DFT results

[r²SCAN+rVV10] (10-11)-oriented Hf2InC MAX phase surface in P63/mmc, no. 194: surface energy per unit area = 2.3 J/m²
[r2SCAN] (112)-oriented Ru3Ir5 surface in I-4m2, no. 119: E_vac − EF = 4.9 eV
[HSE06] alpha-BiTaO4: calculated smallest direct gap = 4.57 eV, calculated density = 9.04 g/cm^3, energy relative to competing phases = -34 meV atom⁻¹ [experimental value: BiTaO4 (phase not stated): density 9.149 g/cm³ (from XRD lattice parameters); BiTaO4 (P-1): band gap 3.06 eV (powder, UV-vis diffuse reflectance)]
[r²SCAN+U] V2SiO4 in Fd-3m, no. 227: atomic volume = 10 Å^3/atom
[r2SCAN] (10-10)-oriented Hf4AlC3 surface in P63/mmc, no. 194: E_vac − EF = 3.7 eV
[LDA] Hf2Pd2Au in Cmcm, (001) surface (remark: perhaps lowered by a distortion): surface energy per unit area = 1.8 J/m²
[r2SCAN] PrGaO3 in Pnma (remark: 4f levels left out): calculated smallest direct gap = 4.57 eV
[r²SCAN+rVV10] Sr2Ag2NiO2Se2 in I4/mmm, no. 139: compression modulus = 80 GPa
[r2SCAN] (001)-oriented CuGa2Te4 surface in I-42m, no. 121: E_vac − EF = 4.4 eV
[the study of adsorption in BEEF-vdW (on RPBE's structures)] (100)-oriented Zr6C2O surface in Pnnm, no. 58, slab: large: σ_BEEF-vdW(ΔE_ads(H)) = 0.11 eV
[r2SCAN] HoPtSn in P-62m, neutral Ho vacancy, Ho-rich: ΔEf = 3.7 eV
[r2SCAN] Na2Pt3Sb in R-3m: shear modulus = 50 GPa, E-modulus = 131 GPa
[r2SCAN] Tm3Mg3ZnGa2 in P-62m, no. 189 (remark: 4f moments left out): magnetization M = 0.0 μB per atom
[r²SCAN+rVV10] CaF2 in Fm-3m, (110) surface: surface energy per unit area = 0.8 J/m² [experimental value: CaF2 (fluorite, Fm-3m): surface energy 0.45 J/m² (controlled cleavage)]
[r2SCAN] Sc2TaC2 in C2/c, no. 15: calculated density = 6.73 g/cm^3, energy relative to competing phases = -14 meV atom⁻¹, energy of cohesion = 6.95 eV atom⁻¹, DOS at EF = 0.32 per eV per atom
[r2SCAN] MgNi2P in Pnma, (301) surface, no spin: E_vac − EF = 4.4 eV